MnCoTe2 in P-3m1, #164 | DFT-PBEsol (remark: doubtful) | unit-cell edge length a 3.908 Å
calcium carbonate in Pnma, #62, +1% strain applied along the [001] axis | DFT-PBE | unit-cell edge length a 6.639 Å | lattice parameter b 8.496 Å | c-axis lattice parameter 4.588 Å | ρ 2.569 g/cm3 | mean nearest-neighbour distance 1.515 Å | min. Ca–1NN distance 2.387 Å [measured: CaCO3 (Pnma): a = 5.742, b = 4.961, c = 7.97 Å (diffraction, on the paper's own axes); unstrained CaCO3 (aragonite, Pnma): density 2.95 g/cm³ (specific gravity)]
Ni4La2GeP3 in P4mm, #99 | DFT-PBE | unit-cell edge length a 4.045 Å | c-axis lattice parameter 9.745 Å
Cd3AsSb in Cmme | DFT-PBE | unit-cell edge length a 8.746 Å | lattice parameter b 9.781 Å | c-axis lattice parameter 6.844 Å | ρ 6.058 g/cm3 | mean nearest-neighbour distance 2.819 Å